Calculated properties

Al2LiHf3 in No. 123 by r²SCAN+SOC → mean atomic volume 18.9 Å³ per atom
NiAs-type scandium monotelluride by DFT-LDA → mean atomic volume 24.0 Å³ per atom
Ta3WZr2 in No. 166 by HSE → mean atomic volume 19.7 Å³ per atom
InKGe in No. 187 by r²SCAN → mean atomic volume 32.6 Å³ per atom
TaSc2LiO6 in No. 146 by r²SCAN → mean atomic volume 11.5 Å³ per atom
Zn4BaSi3 in No. 123 by r²SCAN+SOC → mean atomic volume 18.9 Å³ per atom
TiHfAl4O10 in No. 38 by r²SCAN → mean atomic volume 10.6 Å³ per atom
Al4Ni3Rh in No. 229 by GGA-PBEsol → mean atomic volume 12.2 Å³ per atom
Al2RbKTe4 in No. 10 by r²SCAN+D3(BJ) → mean atomic volume 35.7 Å³ per atom
In5As3S3 in No. 25 by SevenNet-l3i5 (machine-learned potential) → mean atomic volume 29.8 Å³ per atom
AlIn2N3 in No. 119 by r²SCAN-L → mean atomic volume 13.8 Å³ per atom
Ga2AlBSb4 in P3m1, +1% biaxial strain in the (0001) plane by rev-vdW-DF2 → mean atomic volume 27.7 Å³ per atom
BaPtZnGe2 in I-4m2 by GGA-PBEsol → mean atomic volume 20.7 Å³ per atom
CoNiAu2Sn8 in I4/mmm by r²SCAN → mean atomic volume 22.5 Å³ per atom
Nb4Ti in No. 12 by PET-OMat-S (machine-learned potential) → mean atomic volume 18.1 Å³ per atom
D0c AlPt3 by PET-OMat-S (machine-learned potential) → mean atomic volume 15.1 Å³ per atom
theta-Al2O3 in C2/m, -1% biaxial strain in the (001) plane by r²SCAN → mean atomic volume 9.2 Å³ per atom; vs experiment: unstrained Al2O3 (C2/m): volume 9.37 Å³/atom (diffraction)
Hg3La2Mg in No. 123 by HSE (remark: doubtful: it relaxed to a cell whose proportions differ from the given one's by over 8%) → mean atomic volume 27.0 Å³ per atom
Sn3CuAu4 in No. 25 by DFT-LDA (remark: doubtful: it relaxed to a cell whose proportions differ from the given one's by over 8%) → mean atomic volume 20.3 Å³ per atom
In6Bi3Te2Se in C2/m by HSE → mean atomic volume 29.4 Å³ per atom
Sr2CAs2ClBr in No. 8 by GGA-PBEsol → mean atomic volume 28.4 Å³ per atom
IrNiLa2 in No. 8 by PET-OMat-S (machine-learned potential) → mean atomic volume 28.6 Å³ per atom
LiSrZnF6 in P312 by WC → mean atomic volume 13.4 Å³ per atom
YInSc2N4 in No. 65 by rMS-RPBEl → mean atomic volume 12.8 Å³ per atom
ZnIn2SnN4 in I-4 by GGA-PBEsol → mean atomic volume 14.4 Å³ per atom
NbBiCa2O6 in No. 12 by GGA-PBEsol → mean atomic volume 13.8 Å³ per atom
Li2NaBrI2 in No. 139, at 1 GPa by AM05 → mean atomic volume 25.7 Å³ per atom
Al2InNAs2 in No. 44, -0.75% biaxial strain in the (100) plane by r²SCAN+SOC → mean atomic volume 19.5 Å³ per atom
Hg2Be2SeS3 in No. 6 by GGA-PBEsol → mean atomic volume 19.7 Å³ per atom
SnGeSe4 in No. 12, +0.75% biaxial strain in the (100) plane by PET-OMAD-S+D3(BJ) (machine-learned potential) (remark: doubtful: it relaxed to a cell whose proportions differ from the given one's by over 8%) → mean atomic volume 21.8 Å³ per atom
HgZn4S2Te3 in R3m by r²SCAN → mean atomic volume 26.1 Å³ per atom
Sn4Ge7Si in No. 156, -1% biaxial strain in the (0001) plane by HSE → mean atomic volume 26.1 Å³ per atom